Computed values

* Pd8InB (P3m1): DFT-PBEsol E$_{f}$ -0.3 eV atom⁻¹
* Ba$_{4}$F$_{17}$Y$_{3}$ (R$\bar{3}$, No. 148): DFT-r2SCAN E$_{f}$ -4.4 eV atom⁻¹
* AgGa$_{2}$NaO$_{4}$ (P2$_{1}$, No. 4): DFT-HSE06 computed band gap 2.6 eV
* AsCu$_{3}$S$_{4}$ (Pmn2$_{1}$, No. 31): DFT-r2SCAN magnetic moment 0.0 μ_B/atom
* AgO$_{5}$SbSi (C2/c, No. 15), neutral point defect $\mathrm{Vac_{O}}$: DFT-r2SCAN total magnetic moment change ΔM upon vacancy formation 0.00 μ_B
* Ca15PbO16 (Im-3m): DFT-HSE06 atomic volume 14 Å^3/atom
* Cs4Pr6OsI13 (C2/m), (110) surface: r²SCAN+rVV10 (remark: 4f levels left out) E$_{vac}$ − E$_{VBM}$ 2.9 eV
* La$_{2}$O$_{7}$SrTe (Cmcm, No. 63): DFT-HSE06 atomic volume 15 Å^3/atom
* BaRh2P4 (I4/mmm), (312) surface: DFT-r2SCAN work function 3.7 eV
* SrZnTe2 (Pnma): r²SCAN+rVV10 atomic volume 32 Å^3/atom
* CaPbS$_{2}$ (Fd$\bar{3}$m, No. 227): G0W0 with spin-orbit coupling computed band gap 2.8 eV
* BaO$_{3}$Sr$_{2}$ (Immm, No. 71): DFT-r2SCAN (remark: without LO-TO splitting) highest optical phonon frequency at Γ 352 cm⁻¹
* Ba2MgH6 (R-3m): r²SCAN+rVV10 shear modulus G 32 GPa, Young's modulus (Y) 75 GPa
* ordered Cs$_{0.5}$Li$_{1.5}$Ni$_{5}$TeO$_{9}$ (C2/m, No. 12): r²SCAN+U computed band gap 1.9 eV
* Hf$_{2}$NZn$_{2}$ (P$\bar{1}$, No. 2): DFT-r2SCAN magnetic moment 0.0 μ_B/atom
* CuRbS$_{2}$SeZr (Cmcm, No. 63): DFT-HSE06 computed band gap 1.2 eV
* ClGeN (R3m, No. 160): r²SCAN+rVV10 atomic volume 16 Å^3/atom
* NV$_{3}$Zr$_{3}$ (Fd$\bar{3}$m, No. 227): a learned potential, on slabs that it relaxed and DFT didn't area-weighted surface energy of the Wulff shape (MLIP-relaxed slabs, no DFT relaxation) 2.38 J m-2, surface area share of the dominant form in the equilibrium morphology (slabs relaxed by ML potential, not DFT) 44 %, Wulff shape flatness (MLIP-relaxed slabs, no DFT relaxation) 1, Wulff shape elongation (MLIP-relaxed slabs, no DFT relaxation) 1, sphericity Ψ of the Wulff construction from slabs optimized with a machine-learned interatomic potential and not with DFT 0.96
* B$_{3}$C$_{3}$Y (Cmme, No. 67): DFT-r2SCAN E$_{f}$ -0.3 eV atom⁻¹
* S$_{3}$Ta$_{2}$ (P6$_{3}$/mmc, No. 194): DFT-r2SCAN atomic volume 18 Å^3/atom
* Co$_{3}$GaTh$_{2}$ (P6$_{3}$/mmc, No. 194): DFT-r2SCAN maximum on-site magnetic moment 1.01 μ_B, μ_0M_s 0.06 T, absolute value of the spin polarization at E$_{F}$ 9 %, energy gain of the FM state over the most stable alternative spin configuration -9 meV per magnetic atom
* N$_{2}$Pt$_{2}$Zr$_{3}$(10$\bar{1}$7) slab (R$\bar{3}$m, No. 166): DFT-r2SCAN surface energy 1.3 J m-2
* ZnBeTe2 (P-4m2): r²SCAN+rVV10 calculated density 5.43 g cm⁻³, ΔE vs. competing phases 18 meV atom⁻¹, cohesive energy E$_{c}$ 3.12 eV atom⁻¹
* MnScHf2N4 (P4/mmm), neutral N vacancy, N-rich: DFT-r2SCAN formation energy E$_{f}$ 3.3 eV
* beta-MnS (F-43m): DFT-HSE06 magnetic moment 0.0 μ_B/atom
* Li4HgTeO6 (C2): DFT-r2SCAN shear modulus G 31 GPa, Young's modulus (Y) 83 GPa
* W2Te3Se (Pmn21), (001) surface: r²SCAN+rVV10 surface energy 0.2 J m-2
* Ge$_{2}$Hf (I4$_{1}$/amd, No. 141): DFT-r2SCAN magnetic moment 0.0 μ_B/atom
* Sr2Zn3O5 (Immm): DFT-r2SCAN E$_{f}$ -2.1 eV atom⁻¹
* B$_{2}$Fe (Cmcm, No. 63): DFT-r2SCAN atomic volume 7 Å^3/atom; vs measured: B2Fe (P6/mmm): volume 8.12 Å³/atom (diffraction)
* Ba$_{2}$Cs$_{2}$F$_{10}$Li$_{2}$Mg (I4/mmm, No. 139): r²SCAN+rVV10 atomic volume 15 Å^3/atom
* CSc$_{2}$ (P$\bar{3}$m1, No. 164): DFT-r2SCAN magnetic moment 0.0 μ_B/atom